Computed values

## ordered In0.25Al0.75P0.5Sb0.5 [Cmm2, no. 35], neutral Al on the In site, 32-atom simulation cell
hybrid DFT (HSE06) results
theoretical largest eigenvalue gap in the neighborhood of the Fermi level: 1.120 eV
theoretical HOMO-LUMO gap: 1.120 eV

## InS [Pnnm, no. 58]
HISS results
theoretical largest eigenvalue gap in the neighborhood of the Fermi level: 2.556 eV
theoretical HOMO-LUMO gap: 2.556 eV
experiment: band gap = 1.9 eV (orthorhombic)

## WSeS [P-6m2, no. 187], Cl at the S position, sublattice concentration 1/8
GFN1-xTB (tight binding) results
remark: doubtful: it relaxed to a cell whose proportions differ from the given one's by over 8%
theoretical largest eigenvalue gap in the neighborhood of the Fermi level: 0.779 eV
theoretical HOMO-LUMO gap: 0.000 eV
experiment: WSeS (P3m1): optical gap = 1.89 eV (film, 1 layer, 4 K, reflectance contrast and photoluminescence)

## antifluorite Li2S, Na at the Li position, sublattice concentration 1/32
DFT (r2SCAN) results
theoretical largest eigenvalue gap in the neighborhood of the Fermi level: 3.871 eV
theoretical HOMO-LUMO gap: 3.871 eV

## Sc5In3N8 [P4mm], Pb substituting for In (site 2 of 3), 8.33% Pb
hybrid DFT (HSE06) results
remark: doubtful: a missing or small moment may come from starting with too little spin, or none
theoretical largest eigenvalue gap in the neighborhood of the Fermi level: 0.963 eV
theoretical HOMO-LUMO gap: 0.000 eV
total spin moment per cell: 0.000 μB
largest local spin magnetic moment μ_spin: 0.000 μB

## MnBi2Te4 [P-1, no. 2], Ti at the Bi position (6-fold site), sublattice concentration 1/8
r2SCAN0 results
remark: not the ground state; doubtful: the cell isn't fully relaxed
theoretical largest eigenvalue gap in the neighborhood of the Fermi level: 2.022 eV
theoretical HOMO-LUMO gap: 2.022 eV
total spin moment per cell: 21 μB
largest local spin magnetic moment μ_spin: 4.722 μB
experiment: undoped MnBi2Te4 (R-3m): band gap = 0.17 eV (single crystal, 30 K, infrared interband onset)

## Rb2CrH5 [P4/mmm, no. 123], Ni at the Cr position, sublattice concentration 1/4
DFT-LDA results
remark: not the ground state
theoretical largest eigenvalue gap in the neighborhood of the Fermi level: 0.618 eV
theoretical HOMO-LUMO gap: 0.618 eV

## Ba2SrSb2 [P-3m1, no. 164]
HSE12s results
theoretical largest eigenvalue gap in the neighborhood of the Fermi level: 0.712 eV
theoretical HOMO-LUMO gap: 0.712 eV